With r2SCAN+U, we obtain for Ni4BaO8 (R-3m, No. 166) a volume of 14 Å³/atom.
Calculations on MnBaGeS4 (Fdd2, No. 43) with r2SCAN+rVV10 yield a volume of 26 Å³/atom.
Calculations on Al4Ba (I4/mmm, No. 139) with r2SCAN meta-GGA yield a volume of 24 Å³/atom.
Calculations on Hg2Cd2ZnTe5 (C2) with r2SCAN+rVV10 yield a volume of 33 Å³/atom.
With r2SCAN+rVV10, we obtain for ZnCdSe2 (P-4m2, No. 115) a volume of 25 Å³/atom.
Calculations on (NH4)4(CO3)(HCO3)2·H2O (Fmm2, No. 42) with r2SCAN+rVV10 yield a volume of 8 Å³/atom. In experiments on it, the volume is 8.10 Å³/atom (diffraction).
Calculations on GaCa (Cmcm, No. 63) with r2SCAN meta-GGA yield a volume of 26 Å³/atom.
Calculations on Y4AuGa12 (Im-3m) with r2SCAN meta-GGA yield a volume of 19 Å³/atom.
With r2SCAN meta-GGA, we obtain for BeIr2Ho2 (C2/c, No. 15) a volume of 19 Å³/atom.
With r2SCAN+rVV10, we obtain for Ga2GeO5 (Pnnm, No. 58) a volume of 12 Å³/atom.
With r2SCAN+U, we obtain for β-MoMgO4 a volume of 13 Å³/atom. Measurements on MoMgO4 (C2/m) find a volume of 13.23 Å³/atom (293 K, diffraction).
Calculations on Ti3Ni3Li4Sb2O16 (Cm, No. 8) with r2SCAN+U yield a volume of 10 Å³/atom.
With r2SCAN meta-GGA, we obtain for Mn2NdSr2O7 (I4/mmm, No. 139) a volume of 12 Å³/atom.